| Formula | Symmetry | Case | Functional | Remark | Result | experiment |
|---|---|---|---|---|---|---|
| zinc-blende CdS | - | -0.75% uniaxial strain along [111] | PBEsol | - | average volume per atom 24.8 A^3/atom | unstrained CdS (F-43m): volume 24.81 Å³/atom (diffraction) |
| CaTe2 | I4/mcm, No. 140 | - | PBEsol | without LO-TO splitting | highest-frequency Γ mode without LO–TO splitting 181 cm⁻¹ | - |
| KRbNa2Cd2Te4 | C222, No. 21 | - | AM05 | doubtful | average ε_∞ 6.106; directionally averaged long-wavelength refractive index 2.471 | - |
| Ta5NbC2N4 | Amm2 | - | MACE-MPA-0 (machine-learned potential) | - | B_0 296 GPa | - |